LaBi3 [Pm-3m], (111) surface, 5.8 Å film; DFT (r2SCAN); computed electronic band gap: 0.0 eV
ZnMgSe₂ [P3m1, #156]; DFT (PBEsol); bulk modulus B_0: 55 GPa
beta-germanium nitride; HSE06@PBE; computed maximum gap around the Fermi energy: 3.309 eV; computed HOMO-LUMO gap: 3.309 eV
lead iodide, 2D slab; r²SCAN+rVV10; VBM depth below vacuum: 6.6 eV
Zn₃MgS₂Se₂ (11-20) surface [P3m1, #156], 8.0 Å thick; PBEsol+D3; electron affinity χ: 3.4 eV
HfCo₂Si₂ (100) surface [I4/mmm, #139], 7.4 Å thick; DFT (PBE); electronic DOS in a window of about ±0.2 eV centered on the Fermi energy: 0.969 states/eV per atom
CrTaN₂ [P-6m2, #187]; DFT (PBEsol); computed electronic band gap: 0.0 eV
GaIn₂AlN₄ [P-42m, #111]; DFT-LDA; V/N: 13 Å3/atom
Ga₃Zr, (100)-oriented film, ~10 Å thick; DFT-LDA; electronic DOS in a window of about ±0.2 eV centered on the Fermi energy: 0.581 states/eV per atom
WC-type niobium nitride [P-6m2, #187]; PW91; electronic DOS in a window of about ±0.2 eV centered on the Fermi energy: 0.117 states/eV per atom
SnKCsCl₆ (110) surface [F-43m, #216], 7.4 Å thick; PBE+D3(BJ); VBM depth below vacuum: 7.2 eV
ZnTi₂Si [Pmmm, #47]; PET-MAD-S 1.6 (machine-learned potential); bulk modulus B_0: 123 GPa
VRuO₄ [Cmmm, #65]; DFT (PBEsol); V/N: 10 Å3/atom
GeSiO₄ [C222₁, #20], Bi-for-Ge substitution, 1 of 4 replaced; PBE+D3 (remark: doubtful: it includes the strain energy of another functional's geometry); ΔE_sub: 3.3 eV
Al₂In₃P₅ [Cm, #8]; PBE+D3(BJ) (remark: doubtful); CBM effective mass: 0.38 mₑ
HgZnCd₆Se₈ [P1, #1]; Stillinger-Weber (force field); v_t (polycrystal): 2.217 km/s; Debye temperature (elastic): 244.6 K
theta-CuAl₂; MACE-MPA-0 (machine-learned potential); V/N: 15 Å3/atom [measured: volume 14.96 Å³/atom (diffraction)]
GaAlSc₄Y₂N₈ [P1, #1]; PET-MAD-S 1.6 (machine-learned potential); V/N: 12 Å3/atom
TiScCN (11-20) surface [R3m, #160], 6.2 Å thick; DFT (PBE); VBM depth below vacuum: 3.5 eV
3C-aluminum nitride (110) surface, 6.2 Å thick; DFT (r2SCAN); electron affinity χ: 2.9 eV [measured: AlN (wurtzite, P63mc): electron affinity 1.9 eV (298 K)]
rhombohedral BiI3 [R-3], sheet, 2 layers; rev-vdW-DF2; electron affinity χ: 4.1 eV
rhombohedral K2Sn2O3 [R-3m]; DFT-LDA; E_form: -1.7 eV atom⁻¹
Al2CS [R3m], P substituting for C, 1 in 16; DFT (PBEsol); computed maximum gap around the Fermi energy: 0.753 eV; computed HOMO-LUMO gap: 0.000 eV
Al₃As₂Sb (100) surface [Imm2, #44], 8.3 Å thick; hybrid DFT (HSE06) (remark: doubtful: the k-points may have missed a band edge, or a crossing of bands); computed electronic band gap: 1.7 eV
AuCsO (100) surface [Cmcm, #63], 8.7 Å thick; HSE06@PBE; VBM depth below vacuum: 3.8 eV
Ti₂Hf₂CN₃ [R3m, #160], neutral Ti monovacancy (next to 3 C and 3 N), relative to the pure elements, supercell of 32 atoms; PET-OMat-S (machine-learned potential); ΔE_f: 4.9 eV
beta-cesium chloride, neutral Cs monovacancy, supercell size: 32 atoms; mBJ; largest on-site spin moment: 0.142 μB
MnFeSSe (11-20) surface [R3m, #160], 7.0 Å thick; DFT (r2SCAN); total magnetic moment per atom: 1.7 μ_B/atom
1T-vanadium disulfide [P-3m1, #164]; DFT-LDA; V/N: 15 Å3/atom
TaHfSe₃Te [Pm, #6], neutral Hf monovacancy (next to 3 Se and 3 Te), relative to the pure elements, supercell of 24 atoms; PET-MAD-S 1.6 (machine-learned potential) (remark: doubtful: it includes the strain energy of another functional's geometry); ΔE_f: 3.8 eV
lithium hexafluoroniobate [R-3, #148], Ta-for-Nb substitution, 1 of 4 replaced; DFT (PBEsol); unit cell dimension c: 13.57 Å; average distance from the impurity site to the 6 nearest atoms: 1.911 Å
Al₄TaTi [Imma, #74], Sn-for-Al substitution (site 2 of 4), 1 of 16 replaced; DFT (PBE); ΔE_sub: 1.2 eV